DFT results

rhombohedral Ti3N2 [R-3c] was studied in DFT-r2SCAN, where its volume equals 11 Å³ per atom.
Within DFT-PBE, the (010) orthorhombic CoFeAs2 surface [Pmn21] (film 5.2 angstroms in thickness) (remark: doubtful) is found to have a work function of 4.8 eV.
the (11-20) trigonal lanthanum lutetium oxide surface [P3m1] (film 3.8 angstroms in thickness) was studied in HSE06@PBE, where its computed smallest direct gap equals 4.609 eV. Experiment gives LaLuO3 (Pnma) an optical gap of 5.6 eV (at an unstated temperature, on a single crystal).
Within PBE+D3(BJ), a 2D sheet of rhombohedral B4N3P [R-3m] (3-layer stack) (remark: doubtful) is found to have an electron affinity of 3.1 eV.
Within WC, the (11-20) rhombohedral ordered Mg0.4Zn0.6S surface [R3m] (film 3.9 angstroms in thickness) is found to have an ionization potential of 6.4 eV.
Substitutional Cl on the O site (next to 2 P) in cubic zirconium(IV) pyrophosphate [Pa-3] (1 of 28 replaced) was studied in HSE06@PBE, where its computed widest gap near the Fermi level equals 3.651 eV, its computed gap between filled and empty levels equals 1.688 eV, its net spin moment of the cell equals 1 μB and its largest spin moment on one atom equals 0.226 μB.
tetragonal ordered Hg0.5Cd0.5Te [I-42d] was studied in MACE-MPA-0 (machine-learned potential), where its volume equals 37 Å³ per atom.
Al substituting for C in CO2 [P3121] (1 in 18) was studied in DFT (LDA) (remark: doubtful), where its net spin moment of the cell equals 0.000 μB and its largest spin moment on one atom equals 0.000 μB.
Within DFT-PBEsol, substitutional P on the Si site (site 4 of 5) in rhombohedral ordered Si0.5Ge0.1Sn0.4 [R3m] (x_P = 20%) (remark: doubtful) is found to have a density of states within about 0.4 eV of the Fermi level of 0.202 states/eV per atom.
the (010) monoclinic Pd7Se2 surface [P21/c] (film 10.7 angstroms in thickness) was studied in DFT (LDA), where its density of states within about 0.2 eV of the Fermi level equals 0.613 states/eV per atom.
The (001) surface of MgPb [Pmma] (10.7 Å film) was studied in DFT-PBEsol, where its density of states within about 0.2 eV of the Fermi level equals 0.418 states/eV per atom.
Substitutional Hf on the Sc site in trigonal AgScP2S6 [P-31c] (1 of 4 replaced) was studied in r2SCAN+D3(BJ) (remark: doubtful), where its net spin moment of the cell equals 1 μB and its largest spin moment on one atom equals 0.401 μB.
Within rVV10, α-molybdenum(III) chloride is found to have a lattice constant a of 6.147 Å, a lattice constant b of 9.855 Å and a lattice constant c of 6.303 Å. In experiments on it, a = 6.112, b = 9.782, c = 6.315 Å (300 K, powder X-ray diffraction, on the paper's own axes).
Within PET-MAD-S 1.6 (machine-learned potential), the (100) orthorhombic Zr3ScSi4 surface [Imm2] (film 3.8 angstroms in thickness) is found to have a surface energy of 2.3 J/m².
Within DFT-r2SCAN, the (110) surface of L10 PdAu [P4/mmm] (10.0 Å film) is found to have a surface energy of 1.5 J/m².
the (11-20) rhombohedral strontium disilicide surface [R-3m] (film 3.9 angstroms in thickness) was studied in r2SCAN+D3(BJ) (remark: doubtful: it includes the strain energy of another functional's geometry), where its surface energy equals 0.9 J/m².